Cd2Hg3Se2Te3 (Imm2), +1.5% biaxial strain in the (001) plane
functional: GGA-PBE
volume per atom: 34.6 A^3/atom

ordered CsCl0.5Br0.5 (P4/mmm, tetragonal), (001)-plane biaxial strain: +3.6%, cell clamped out of plane
functional: PBE+D3(BJ)
remark: without LO-TO splitting
maximum zone-center phonon frequency (no LO-TO splitting): 111 cm⁻¹

Sc2InN3 (P-3m1, trigonal)
functional: GGA-PBEsol
volume per atom: 11.6 A^3/atom

rock-salt AgF (Fm-3m)
functional: GGA-PBEsol
volume per atom: 14.6 A^3/atom
expt.: volume 14.89 Å³/atom (diffraction)

CrNbN2 (R-3m, rhombohedral)
functional: LDA
electronic density of states near the Fermi level (within about 0.2 eV): 0.503 states/eV per atom
avg. Fermi velocity v_F: 5.058 10⁵ m/s
DOS spin polarization near E_F: -9.79 %
max. atomic spin moment m_s: 1.701 μB

monoclinic aluminum niobate, under uniaxial strain of +0.5% in the [001] direction
functional: GGA-PBEsol
remark: doubtful
electron effective mass m*: 1.29 m_e

stannite Cu2HgSiTe4 (I-42m, tetragonal), (001)-plane biaxial strain: -3.6%, cell clamped out of plane
functional: MACE-MPA-0 (machine-learned potential)
elastic strain energy: 25.85 meV per atom
average of the two in-plane principal stresses (tension taken as positive): -4.326 GPa

ordered PbZr0.5Ti0.5O3 (I4mm, tetragonal)
functional: r²SCAN
volume per atom: 13.6 A^3/atom

In3Al2GaSe6, atomically thin sheet
functional: HSE06@PBE
remark: doubtful
electron affinity χ: 3.93 eV

CoMoRuAu (F-43m), at 2 GPa
functional: GGA-PBE
remark: doubtful
electronic density of states near the Fermi level (within about 0.2 eV): 1.374 states/eV per atom

cubic perovskite LAO
functional: r²SCAN
calculated E_g: 4.02 eV
expt.: LaAlO3 (perovskite): band gap 5.6 eV (d-state bandgap)

LiNiGa2 (Fm-3m, cubic)
functional: LDA
compression modulus: 118 GPa